First-principles data

1. hexagonal ZrBeSi (P6_3/mmc): r²SCAN density 4.89 g/cm³, energy above competing phases -106 meV/atom, cohesive energy 5.50 eV/atom, states at Fermi level 0.14 per eV per atom; vs experimental value: density = 4.95 g/cm³ (filled NiAs type, X-ray diffraction)
2. orthorhombic Cu2SnTe2S (Imm2): r²SCAN+rVV10 shear modulus 23 GPa, Young's modulus 62 GPa
3. PbZrO4 (I41/a), (114) surface: r²SCAN+rVV10 surface energy 1.27 J/m²
4. Er2PdSi3 (P6/mmm): r²SCAN (remark: 4f moments left out) magnetic moment 0.00 μB per atom
5. cubic AgTe2 (Pa-3): r²SCAN+rVV10 density 7.15 g/cm³, energy above competing phases 10 meV/atom, cohesive energy 2.76 eV/atom, states at Fermi level 0.59 per eV per atom
6. orthorhombic ThCu5Sn(011) surface (Pnma): RPBE adsorption energy of O by RPBE -1.50 eV, adsorption energy of OH by RPBE -1.63 eV, adsorption energy of O less that of OH by RPBE 0.13 eV
7. orthorhombic NdMnO3(301) surface: r²SCAN (remark: may be polar) surface energy 1.25 J/m²
8. beta-V2O5 (P2_1/m), N_O: the study of a defect (r²SCAN+rVV10, along one configuration coordinate) defect's Huang-Rhys factor 9.6, room-temperature width of the acceptor's emission band 0.533 eV
9. tetragonal NbW8(211) surface (I4/mmm): r²SCAN work function 4.39 eV
10. hexagonal Tc3Co (P6_3/mmc): r²SCAN shear modulus 158 GPa, Young's modulus 403 GPa
11. trigonal Ba2CaO3 (P-3m1), F_i: r²SCAN binding energy of one added F atom 1.93 eV, volume that one added F atom takes up 29.0 Å³, change of the cell's net moment with one F atom added 1 μB
12. monoclinic La4AuI5 (C2/m): r²SCAN+rVV10 density 6.02 g/cm³, energy above competing phases 13 meV/atom, cohesive energy 4.22 eV/atom, states at Fermi level 0.45 per eV per atom
13. θ-CuGa2 (P4/mmm): the RPA on formation and cohesion (on r²SCAN's orbitals) formation energy by the RPA -0.09 eV per atom, cohesive energy by the RPA 2.99 eV per atom
14. monoclinic CaY2Te4 (P2/m), H_i: r²SCAN+rVV10, against HSE06's band edges defect's deepest level, from the nearer band edge 0.49 eV, defect's donor level, below the conduction-band bottom 0.49 eV, defect's acceptor level, above the valence-band top 0.73 eV, formation energy of interstitial H⁺ at the valence-band top 0.90 eV
15. hexagonal Sc5CuIn3(21-32) surface (P6_3/mcm): r²SCAN+rVV10 work function 3.60 eV
16. tetragonal Fe2Co2Al(110) surface (I4/mmm): r²SCAN adsorption energy of whole H2O in r2SCAN -0.45 eV
17. orthorhombic Fe2Pt3Al (Cmmm): r²SCAN density 14.25 g/cm³, energy above competing phases 27 meV/atom, cohesive energy 5.56 eV/atom, states at Fermi level 0.43 per eV per atom
18. tetragonal Li4OI2(001) surface (I4/mmm): r²SCAN+D4 ionization energy 6.26 eV
19. tetragonal Fe3Ni13 (P4/mmm): r²SCAN mean energy of a set of vacancies 1.37 eV
20. cubic Zr3SnO8 (P-43m): r²SCAN depth of the self-trapped hole's level 1.83 eV, hole self-trapping energy 0.698 eV
21. 6H-SrMnO3: r²SCAN+U theoretical band gap 1.86 eV; vs experimental value: SrMnO3 (4H hexagonal perovskite, P63/mmc): band gap = 2.5 eV (film, UV-Vis transmission)
22. orthorhombic ScCoAl (Amm2): r²SCAN, from the Fermi surface mean plasma frequency 1.69 eV
23. beta-Mg3As2 (P-3m1), Na on Mg's site: a hydrogen-like model (on r²SCAN's band mass) (remark: a hydrogen-like estimate) defect's acceptor level, above the valence-band top 0.01 eV, defect's deepest level, from the nearer band edge 0.01 eV
24. rhombohedral SrY7Mo8F48 (R-3): r²SCAN (remark: the magnetic order is undecided) largest atomic moment 1.72 μB, magnetisation 0.00 T, size of the spin polarisation at Fermi level 37 %, lead of parallel spins over the best other order -1 meV per magnetic atom